Computed values

| Crystal | Space group | Case | Theory | Remark | Result | measured |
|---|---|---|---|---|---|---|
| Mg6RhAg | I4/mmm, #139 | - | PET-OMat-S (machine-learned potential) | - | compression modulus 51 GPa | - |
| Na2GeN2 | I4/mmm, #139 | -0.75% biaxial strain parallel to (100) | SOGGA | without LO-TO splitting | ω_max(Γ) 963 1/cm | - |
| Ga2Al2N3As | Cmm2 | - | PET-OMAD-S (machine-learned potential) | - | volume per atom 13.4 Å3/atom | - |
| Sb2O5 (antimony pentoxide) | Fdd2, #43 | +2% biaxial strain parallel to (001) | PBEsol | - | computed band gap E_g 1.11 eV | Sb2O5 (phase not stated): band gap = 3.0 eV (anodic passive film on the metal) |
| ScSeF | C2/m, #12 | +1.5% biaxial strain parallel to (001) | r²SCAN | - | computed band gap E_g 2.10 eV | - |
| plattnerite (lead dioxide) | - | +1.2% biaxial strain parallel to (100) | vdW-DF3-opt1 | without LO-TO splitting | ω_max(Γ) 597 1/cm | unstrained PbO2 (P42/mnm): highest zone-centre phonon = 653 cm⁻¹ (Raman) |
| MoOCl4 (molybdenum oxytetrachloride) | I4, #79 | - | HSE06+D3(BJ) | - | computed band gap E_g 2.31 eV | - |
| B19 WIr | - | - | r²SCAN | - | mean density of states in a window of roughly ±0.2 eV centred on E_F 0.594 states/eV per atom; mean magnitude of the group velocity on the Fermi surface 5.677 10⁵ m/s; Drude plasma energy ħω_p averaged over directions 6.716 eV; direction-averaged resistivity scaling figure of merit (ρ_0λ) 7.448 10⁻¹⁶ Ω m² | - |
| 1T-platinum ditelluride | - | -2.4% biaxial strain parallel to (0001) | rSCAN | - | volume per atom 26.4 Å3/atom | unstrained PtTe2 (P-3m1): volume = 24.43 Å³/atom (diffraction) |
| CaCu2SiSe2Te2 | C2, #5 | - | PBEsol | doubtful: it relaxed to a cell whose proportions differ from the given one's by over 8% | harmonic mean of the directional hole effective masses 0.369 mₑ; polycrystalline shear modulus in the Voigt-Reuss-Hill approximation 16.22 GPa; isotropic Young's modulus in the Voigt–Reuss–Hill (VRH) scheme 41.86 GPa; Poisson's ratio (Voigt–Reuss–Hill average) 0.290; longitudinal wave velocity of the polycrystalline aggregate 3.211 km s⁻¹ | - |
| RhCo7 | Fm-3m, #225 | - | PET-OMat-S (machine-learned potential) | - | frequency of the lowest Γ-point optical mode (negative values denote imaginary frequencies) 96.15 1/cm | - |
| HfSnO4 | I41/amd, #141 | - | PBEsol | - | maximum zone-centre phonon frequency ω_max of the modelled cell 835.4 1/cm | - |
| In2AlAsSb2 | P3m1, #156 | -1% biaxial strain parallel to (0001) | LC-ωPBE | - | volume per atom 28.7 Å3/atom | - |
| Heusler TiRu2Si | - | - | PET-OMAD-S (machine-learned potential) | - | polycrystalline shear modulus in the Voigt-Reuss-Hill approximation 137.5 GPa; isotropic Young's modulus in the Voigt–Reuss–Hill (VRH) scheme 346.8 GPa; single-crystal elastic constant C11 454.5 GPa; single-crystal elastic constant C12 135.9 GPa; single-crystal elastic constant C44 124.6 GPa; Poisson's ratio (Voigt–Reuss–Hill average) 0.261 | - |
| BaZnO2 | Cmcm | - | r²SCAN | - | static ε_r 17.1 | - |
| rutile SnO2 | P42/mnm | +1.2% shear strain between [001] and [110] | r²SCAN | - | frequency of the lowest Γ-point optical mode (negative values denote imaginary frequencies) 119.4 1/cm | - |
| CdSn4O5 | I-4m2 | - | PBEsol | - | mean density of states in a window of roughly ±0.2 eV centred on E_F 0.227 states/eV per atom | - |
| SmNi2P2 | Fmmm, #69 | +1% biaxial strain parallel to (001) | PBEsol | - | largest Ni–ligand distance in the first coordination shell 2.268 Å; strain along the (001) plane normal -0.843 % | - |
| CaYCo2Ge2 | P-3m1, #164 | - | PBEsol | - | computed band gap E_g 0.00 eV | - |
| InScO2 | R-3m, #166 | - | SevenNet-l3i5 (machine-learned potential) | - | formation energy -1.72 eV per atom | - |
| BaPdSnSi2 | I4mm, #107 | in the BaPdGeSi2 lattice | LAK | - | mean density of states in a window of roughly ±0.2 eV centred on E_F 0.326 states/eV per atom | - |
| CaLaPb6 | Fm-3m | - | PBEsol | - | computed band gap E_g 0.00 eV | - |
| MgIrGa | I4mm, #107 | +1% biaxial strain parallel to (001) | PET-OMat-S (machine-learned potential) | - | strain energy per atom 1.176 meV atom⁻¹; average in-plane stress (σ_xx + σ_yy)/2 (tensile > 0) 1.238 GPa | - |
| CsInW2O8 | P-3m1, #164 | -3% biaxial strain parallel to (10-10) | GAM | - | one-third of the trace of the high-frequency dielectric tensor 2.820; n_∞ (orientational average) 1.679 | - |
| CaO2 (calcium peroxide) | Immm, #71 | P = 2.5 GPa | HSEsol | - | computed direct band gap 4.492 eV | - |
| ScGa3O6 | P-6m2 | - | PBEsol | - | harmonic mean of the directional hole effective masses 0.579 mₑ; polycrystalline shear modulus in the Voigt-Reuss-Hill approximation 52.70 GPa; isotropic Young's modulus in the Voigt–Reuss–Hill (VRH) scheme 144.4 GPa; single-crystal elastic constant C11 274.1 GPa; single-crystal elastic constant C12 227.1 GPa | - |
| Ta4SiC2Sb | P-6m2 | - | r²SCAN | - | formation energy -0.47 eV per atom | - |
| Hf2MoNi | P4/mmm, #123 | - | r²SCAN | - | theoretical density 12.48 g cm⁻³; mean nearest-neighbor separation 2.803 Å; cell parameter a 3.271 Å; length of lattice vector c 6.362 Å; ⟨d⟩ from the Ni site to its 14 NNs 2.988 Å | - |
| CaZrCu2 | P4/mmm, #123 | in the CaZrIr2 lattice | optB88-vdW | - | mean density of states in a window of roughly ±0.2 eV centred on E_F 0.850 states/eV per atom | - |
| HfPdAl2 | P4/mmm, #123 | - | N12 | - | formation energy -0.57 eV per atom | - |
| Sc2ZrMg | Pmm2, #25 | - | PBEsol | - | formation energy 0.05 eV per atom | - |
| sinoite (disilicon dinitride oxide) | - | -0.8% biaxial strain parallel to (100) | PBEsol | - | frequency of the lowest Γ-point optical mode (negative values denote imaginary frequencies) 188.8 1/cm; mean κ_lat (T = 300 K) 79.00 W/(m·K); lattice thermal conductivity (κ_xx + κ_yy + κ_zz)/3 at 300 K with one isotope per element 80.16 W/(m·K) | - |